DFT results

[SevenNet-l3i5 (machine-learned potential)] Ba1 Bi4 Cd4 S2 Sr3 (Amm2): lowest ω_opt(Γ) (< 0 if imaginary) = -67.01 cm^-1
[HSE] Ag5 La4 Zn1 (Amm2): calculated electronic band gap = 0.00 eV
[rMS-RPBEl] Fe1 Pt2 (I4_1/amd), NSP calculation (remark: doubtful: it includes the strain energy of another functional's geometry): ΔE relative to the FM-initialized calculation = 1169 meV per Fe atom
[PET-MAD-S 1.6 (machine-learned potential)] PbCd4Se5 (Imm2) (remark: without LO-TO splitting): highest-frequency Γ mode without LO–TO splitting = 184 cm^-1
[SevenNet-0 (machine-learned potential)] Re1 Ru3 (P6_3/mmc): formation energy per atom = -0.10 eV/atom
[PET-OMat-S (machine-learned potential)] ordered Ta0.5Nb0.5B2 (Cmmm): bulk elastic modulus = 280 GPa
[HSE] hexagonal LiO, ε_[1-100] = -0.75%, uniaxial: onset of the high-absorption region (α ≥ 10/μm) = 7.011 eV, optical reflectance for 589 nm light = 5.569 %, 589 nm refractive index = 1.618, extinction coefficient k at 589 nm = 0.000, 193 nm refractive index = 1.783, extinction coefficient k at 193 nm = 0.103
[HSE] Cs3 Nb1 O4 (Imm2), (001) in-plane biaxial strain of +1.5%, no out-of-plane cell relaxation: mean NN distance = 2.215 angstrom, smallest first-neighbour distance of cesium = 2.796 angstrom, maximum first-shell bond length around cesium = 3.182 angstrom
[GGA-PBEsol] B1 C2 Sc2 W2 (P1), (001) in-plane biaxial strain of +1.6%, no out-of-plane cell relaxation: near-Fermi-level density of states (DOS, window half-width ≈ 0.4 eV) = 0.441 states/eV per atom, energy relative to the unstrained structure = 9.317 meV atom⁻¹, mean in-plane stress σ∥ (positive = tensile) = 6.855 GPa
[LDA] C6H6N2O2Te (P-1): hole effective mass (harmonic mean over directions) = 2.302 m₀
[rVV10] C8H6Te2 (P21/c) (remark: doubtful): hole effective mass (harmonic mean over directions) = 1.046 m₀
[r²SCAN+rVV10] Co1 Se2 Zn1 (P-4m2) (remark: not the ground state): bulk elastic modulus = 26 GPa
[r²SCAN] Mg1 Pb1 Se2 (C2/m): V/N = 25.1 A^3/atom
[MACE-MPA-0 (machine-learned potential)] ordered CdS0.8Se0.2 (I4/m), ε_[001] = -1%, uniaxial: V/N = 21.3 A^3/atom
[PBEsol0] Pb7 Se8 Sn1 (Fm-3m): calculated smallest valence-to-conduction band gap at the same k-point = 0.844 eV
[rSCAN] Al1 P1 S1 Sn1 (P3m1) (remark: doubtful: it includes the strain energy of another functional's geometry): formation energy per atom = -0.49 eV/atom
[GW (G0W0 from r²SCAN)] Hg1 Se3 Te1 Zn3 (Imm2): calculated smallest valence-to-conduction band gap at the same k-point = 1.054 eV
[mBEEF] Ca2 O2 Se2 Zr1 (I4/mmm): formation energy per atom = -2.70 eV/atom
[HSE] Ag3 Mg5 (Cmmm) (remark: doubtful: it includes the strain energy of another functional's geometry): formation energy per atom = -0.17 eV/atom
[GGA-PBEsol] Hf1 In2 Ru8 Sc5 (P2/m): V/N = 16.0 A^3/atom
[HSE] Cu3Au-type PtCu3, (110)-plane biaxial strain: -2% (remark: doubtful): avg. Fermi velocity vF = 8.296 10⁵ m/s
[vdW-DF2] C4HClN2S2 (P21/c), at 1 GPa: V/N = 15.9 A^3/atom; vs measured: C4HClN2S2 (P21/c) at ambient pressure: volume = 16.40 Å³/atom (100 K, diffraction)
[MGGAC] Bi3 Cu1 O6 (P2/m): calculated electronic band gap = 0.66 eV
[r²SCAN] Bi1 Cu1 Ge1 Se1 (R3m): formation energy per atom = -0.05 eV/atom
[GGA-PBEsol] Fe3 Mn3 Ni4 Pd2 (P2/m): near-Fermi-level density of states (DOS, window half-width ≈ 0.4 eV) = 0.862 states/eV per atom, spin polarization around the Fermi energy = -28.77 %, maximum site-projected spin moment = 3.344 Bohr magnetons
[MACE-MPA-0 (machine-learned potential)] Au1 In1 Pd2 (P4/mmm): bulk elastic modulus = 133 GPa
[PET-OMat-S (machine-learned potential)] Hf3 Ni1 Sb2 Zr3 (P-62m): bulk elastic modulus = 118 GPa
[r²SCAN] Ga2 Ru8 Ta1 Zr5 (P2/m): a = 7.802 angstrom, unit cell dimension b = 4.500 angstrom, lattice parameter c = 7.806 angstrom, theoretical density = 10.19 g/cm3, mean NN distance = 2.705 angstrom, β (conventional cell) = 109.5 °
[BEEF-vdW] Ca1 Co1 Sb2 (P4/nmm), at 6 GPa: V/N = 21.5 A^3/atom
[HSE06+D3(BJ)] CH3Cl (P2_1/c), at 2 GPa: lowest ω_opt(Γ) (< 0 if imaginary) = 53.58 cm^-1
[MACE-MPA-0+D3(BJ) (machine-learned potential)] O4 Sr1 W1 (P2/c), ε_[001] = -1.5%, uniaxial: energy relative to the unstrained structure = 1.233 meV atom⁻¹, uniaxial stress σ (positive in tension) = -1.714 GPa
[GGA-PBEsol] In1 Nb3 (Pm-3n), (001)-plane biaxial strain: -1%: V/N = 18.0 A^3/atom; vs measured: unstrained In1 Nb3 (Pm-3n): volume = 18.64 Å³/atom (diffraction)